{"formula": "La9In3C2", "sg": "P-3m1", "xc": "r2SCAN+rVV10", "cell volume per atom [Å³ per atom]": 29.5}
{"formula": "α-ThC2", "sg": "C2/c", "xc": "DFT-r2SCAN", "G-modulus [GPa]": 53, "E [GPa]": 138}
{"formula": "RbBa3BiZn2Ge3O14", "sg": "P21", "xc": "DFT-r2SCAN", "ρ [g/cm³]": 5.19, "ΔE vs. competing phases [meV per atom]": 50, "cohesive energy per atom [eV per atom]": 4.71}
{"formula": "Sr7BePt8F48", "sg": "R-3", "xc": "r2SCAN0", "calculated direct gap Eg^dir [eV]": 5.80, "ρ [g/cm³]": 5.34, "ΔE vs. competing phases [meV per atom]": 50}
{"formula": "AgMn2InTe4", "sg": "I-42m", "case": "(1 1 0)-oriented surface", "xc": "HSE06, as a correction to r2SCAN+rVV10", "HSE06 ionization potential [eV]": 6.01, "EA (HSE06, most stable surface) [eV]": 3.89}
{"formula": "Li3Ni2Al3O8", "sg": "C2/m", "xc": "r2SCAN+U", "highest magnetic moment on any atom [μ_B]": 1.71, "μ0M [T]": 0.00, "energy gain of the FM state over the most stable alternative spin configuration [meV per magnetic atom]": -5}
{"formula": "Na2AgZn2TaO6", "sg": "C2/m", "xc": "DFT-r2SCAN", "formation energy [eV per atom]": -1.90}
{"formula": "CrOF", "sg": "P-3", "xc": "r2SCAN+U+rVV10", "E_exf [meV/Å²]": 19.2}
{"formula": "Ta3Ru8Sn5", "sg": "P4/mmm", "case": "compare: mixture", "xc": "LDA against the same mixture relaxed again", "LDA energy relative to the mixture of competing phases [meV per atom]": 35}
{"formula": "Ba2BeIn2Se6", "sg": "Cc", "xc": "r2SCAN+rVV10", "magnetic moment [μB per atom]": 0.00}
{"formula": "SrS (strontium monosulfide)", "sg": "F-43m", "xc": "r2SCANh", "calculated direct gap Eg^dir [eV]": 4.38, "ρ [g/cm³]": 2.69, "experiment": "SrS (NaCl structure, Fm-3m): smallest direct gap 4.83 eV (2 K, at X); SrS (NaCl type, Fm-3m): density 3.7 g/cm³"}
{"formula": "Ca2GaSbO6", "sg": "P21/c", "xc": "r2SCAN+rVV10", "calculated bandgap energy [eV]": 3.35}
{"formula": "Hg2CdZnS4", "sg": "I-42m", "xc": "DFT-r2SCAN", "cell volume per atom [Å³ per atom]": 24.1}
{"formula": "Ag6Si2O7", "sg": "C2/m", "xc": "DFT-HSE06", "calculated bandgap energy [eV]": 1.46}
{"formula": "Cs5RbPtTe2", "sg": "Pnma", "xc": "r2SCAN+rVV10", "cell volume per atom [Å³ per atom]": 45.4}
{"formula": "LiGa3Al2Te2Se6", "sg": "C2", "xc": "r2SCAN+rVV10", "K0 [GPa]": 38}
{"formula": "Ca3Ga3TaSi2O14", "sg": "P321", "xc": "DFT-r2SCAN", "cell volume per atom [Å³ per atom]": 12.3, "experiment": "volume 12.34 Å³/atom (293 K, diffraction)"}
{"formula": "NbMn2Co4Bi4", "sg": "P4/mmm", "xc": "DFT-r2SCAN", "ρ [g/cm³]": 9.49, "ΔE vs. competing phases [meV per atom]": 251, "cohesive energy per atom [eV per atom]": 3.59, "density of states at the Fermi energy [per eV per atom]": 0.26}
{"formula": "wurtz-stannite Li2CdSiS4", "xc": "DFT-HSE06", "calculated bandgap energy [eV]": 3.88, "experiment": "band gap 3.76 eV"}
{"formula": "Mg2Ni2Al", "sg": "I4/mmm", "case": "(001) surface, no spin", "xc": "DFT-r2SCAN", "workfunction [eV]": 3.43}
{"formula": "AlWO4", "sg": "P21/c", "xc": "DFT-HSE06", "Heyd–Scuseria–Ernzerhof (HSE06) bulk modulus B [GPa]": 269, "shear modulus calculated with the HSE06 hybrid functional [GPa]": 155, "HSE06 Young's modulus [GPa]": 390}
{"formula": "Na6SrCaBi2O10", "sg": "C2", "xc": "DFT-HSE06", "calculated bandgap energy [eV]": 2.99}
{"formula": "YAsP4", "sg": "P21/m", "xc": "DFT-r2SCAN", "cell volume per atom [Å³ per atom]": 21.1}
{"formula": "HfGe7O16", "sg": "P2", "xc": "DFT-r2SCAN", "ρ [g/cm³]": 4.17, "ΔE vs. competing phases [meV per atom]": 128, "cohesive energy per atom [eV per atom]": 5.23}